Calculated properties

Compound & Space group & System & Method & Remark & Result & measured \\
\hline
TiW & R-3m & - & PBEsol & - & mean atomic volume 16.1 A^3/atom & - \\
AlMnNi & P6$_{3}$/mmc, No. 194 & - & LDA & - & total magnetic moment per atom 1.05 Bohr magnetons per atom & - \\
cubic perovskite strontium zirconate & - & - & LDA & - & theoretical band gap 3.23 eV & - \\
delafossite AgScO2 & R-3m & - & SevenNet-0 (machine-learned potential) & without LO-TO splitting & top zone-centre optical mode 626 cm-1 & - \\
ordered Hf$_{0.75}$Ti$_{0.25}$O$_{2}$ & P4/mmm, No. 123 & - & PBEsol & doubtful & directionally averaged hole effective mass (harmonic mean) 0.640 m_0 & - \\
Ge$_{2}$Pd$_{2}$Sr & I4/mmm, No. 139 & - & PBEsol & - & D(E) averaged from about 0.2 eV below to about 0.2 eV above E$_{F}$ 0.548 states/eV per atom & - \\
t-hafnium oxide & - & - & WC & - & mean atomic volume 10.9 A^3/atom & HfO2 (P21/c): volume = 11.53 Å³/atom (diffraction) \\
AlInO$_{6}$Sc$_{2}$ & R3, No. 146 & ε$_{biax}$ = +1.5% in the (0001) plane, all other strains zero & PBEsol & - & theoretical band gap 3.49 eV & - \\
ordered Ti$_{0.5}$Hf$_{0.5}$C & P3m1, No. 156 & - & SevenNet-l3i5 (machine-learned potential) & - & Voigt–Reuss–Hill shear modulus 65.94 GPa; Young's modulus (Voigt–Reuss–Hill average) 176.7 GPa; Voigt-Reuss-Hill Poisson ratio ν$_{VRH}$ 0.340 & - \\
C$_{3}$HfSi$_{2}$ & P3m1, No. 156 & - & PET-OMat-S (machine-learned potential) & - & mean atomic volume 12.4 A^3/atom & - \\
O$_{5}$TiW & Pm, No. 6 & -1% biaxial strain parallel to (001) & r2SCAN & - & mean atomic volume 11.8 A^3/atom & - \\
CN$_{3}$Nb$_{2}$Zr$_{2}$ & I4/mmm, No. 139 & under an applied pressure of 10 GPa & PBEsol & - & mean atomic volume 11.0 A^3/atom & - \\